Crystal & Space group & Functional & V/N [Å³ per atom] & measured \\
\hline
NaEr(PO$_{4}$)F & C2/m, #12 & DFT (r2SCAN) & 11.7 & volume = 11.95 Å³/atom (diffraction) \\